DFT results

crystal  symmetry  system  functional  remark  result  experimental value
Al2B2P3As  P3m1  +1.5% shear strain between [0001] and [11-20]  PET-OMat-S (machine-learned potential)  -  strain energy 0.578 meV per atom; shear stress τ 0.714 GPa  -
cubic MgZnGa  No. 216  -  LDA (VWN)  -  mean density of states in a window of roughly ±0.2 eV centred on E_F 0.328 states/eV per atom; ⟨v_F⟩ 10.24 10⁵ m/s  -
cubic perovskite BaMoO3  No. 221  -  MACE-MPA-0 (machine-learned potential)  without LO-TO splitting  maximum zone-center phonon frequency (no LO-TO splitting) 435 1/cm  -
orthorhombic Ir2NiAgAl4  No. 65  -  AM05  -  mean atomic volume 13.5 Å³ per atom  -
CoV  Pm-3m  -  r2SCAN meta-GGA  -  net spin moment 0.98 Bohr magnetons per atom  -
rhombohedral Mg2CdZn2O5  No. 166  uniaxial [1-100] strain of -0.75%  DFT (PBEsol)  -  lowest zone-centre optic mode frequency (negative when imaginary) 71.80 1/cm  -
tetragonal Sc2Au2CuAg  No. 139  -  HSE06 hybrid DFT  -  computed bandgap 0.00 eV  -
tetragonal W3Fe5  No. 123  at a pressure of 4.5 GPa  r2SCAN meta-GGA  -  a 2.974 Å; cell parameter along the c axis 11.63 Å; ρ 13.41 g/cm³; average nearest-neighbor distance 2.532 Å; minimum first-shell coordination distance d_min of W 2.574 Å; maximum distance from W to its first-shell neighbors 3.029 Å  -
HgZn2S2Te  P3m1  -  Stillinger-Weber (force field)  -  B_0 85 GPa  -
tetragonal MgAl2GeN4  No. 121  -  PBEsol on HSE06 bands+SOC  -  directionally averaged electron mobility at 300 K 517.3 cm2/V·s; mobility of electrons within the basal plane at T = 300 K 551.7 cm2/V·s; c-axis component of the electron mobility tensor at 300 K 448.6 cm2/V·s; hole mobility at 300 K averaged over x, y and z 16.42 cm2/V·s; hole drift mobility μ_p (⊥ c, T = 300 K) 16.21 cm2/V·s; μ_h along c at 300 K 16.84 cm2/V·s  -
MgCdSnS3  P3m1  -0.5% biaxial strain in the (11-20) plane  r2SCAN-L  -  strain energy 0.452 meV per atom; mean biaxial stress (tension positive) -0.603 GPa  -
tetragonal MgAl2Te4  No. 125  -  MACE-MPA-0 (machine-learned potential)  without LO-TO splitting  maximum zone-center phonon frequency (no LO-TO splitting) 341 1/cm  -
monoclinic Ca6S5Se  No. 12  -  MACE-MPA-0 (machine-learned potential)  -  mean atomic volume 23.9 Å³ per atom  -
Ga3AlPN3  Pm  -  rVV10  doubtful: it includes the strain energy of another functional's geometry  energy of mixing ΔE_mix (reference states: Ga3AlN4 and Ga3AlP4, both in space group Pmm2) 157.1 meV per atom  -
hexagonal SrPd2In  No. 194  uniaxial [11-20] strain of +1%  r2SCAN+SOC  -  mean atomic volume 23.8 Å³ per atom  -
monoclinic ZrSe2Br2  No. 12  (001)-plane biaxial strain: -2.4%  MACE-MPA-0+D3(BJ) (machine-learned potential)  -  strain energy 8.422 meV per atom; mean biaxial stress (tension positive) -2.113 GPa  -
tetragonal B3N2As  No. 119  uniaxial [110] strain of +1.5%  HSE06 hybrid DFT  -  computed bandgap 1.81 eV  -
beta-MoB  Cmcm  -  HISS  -  mean atomic volume 10.0 Å³ per atom  MoB (I41/amd): volume = 10.23 Å³/atom (diffraction)
orthorhombic Al5N2P2As  No. 44  -  DFT (PBEsol)  -  lowest zone-centre optic mode frequency (negative when imaginary) 82.51 1/cm; average ε_∞ 8.175; mean long-wavelength refractive index 2.859  -
orthorhombic Mo5RuRhAl  No. 25  -  DFT (PBEsol)  without LO-TO splitting  maximum zone-center phonon frequency (no LO-TO splitting) 363 1/cm  -
orthorhombic Mo2AsP  No. 44  -  r2SCAN meta-GGA  -  electron-phonon resistivity at 300 K 34.4 uOhm cm  -
Ta2W5  R-3m  -  DFT (PBEsol)  -  mean atomic volume 16.1 Å³ per atom  -
trigonal In5GaAs6  No. 157  at the lattice parameters of In5GaP6  HSE06 hybrid DFT  -  computed bandgap 1.11 eV  -
tetragonal Pd3AgCu2  No. 123  -  DFT (PBEsol)  -  lowest zone-centre optic mode frequency (negative when imaginary) 96.27 1/cm; phonon-induced electrical resistivity parallel to the basal plane at 300 K 4.179 uOhm cm; c-axis electron-phonon resistivity at 300 K 6.191 uOhm cm; total EPC strength λ 0.126; conduction-electron mean free path at 300 K 32.59 nm  -
YPt2B2C  I4/mmm  -  r2SCAN meta-GGA  -  ρλ figure of merit for c-axis transport 11.24 10⁻¹⁶ Ω m²  -
orthorhombic CdMgSTe  No. 25  (100)-plane biaxial strain: -0.75%  PET-OMAD-S+D3(BJ) (machine-learned potential)  -  mean atomic volume 27.1 Å³ per atom  -
rhombohedral GaAlN2  No. 166  -  DD-r2SCANH  -  computed bandgap 4.23 eV  -
ZnSnO3  Amm2  -  MACE-MPA-0 (machine-learned potential)  without LO-TO splitting  maximum zone-center phonon frequency (no LO-TO splitting) 667 1/cm  -
TiNiGa  I4mm  -  DFT-LDA  -  mean density of states in a window of roughly ±0.2 eV centred on E_F 0.943 states/eV per atom; ⟨v_F⟩ 2.699 10⁵ m/s  -
TiTa4Mo  C2/m  +0.75% uniaxial strain along [100]  r2SCAN meta-GGA  -  a 10.37 Å; b lattice parameter 3.218 Å; cell parameter along the c axis 6.616 Å; ρ 13.76 g/cm³; average nearest-neighbor distance 2.775 Å; minimum first-shell coordination distance d_min of Mo 2.737 Å  -
tetragonal NaAlI4  No. 82  -  HSE06 hybrid DFT  -  ΔE_f -1.11 eV per atom  -
PtRhCu2  Cmmm  on the lattice of PtAgCu2  optB86b-vdW  -  computed bandgap 0.00 eV  -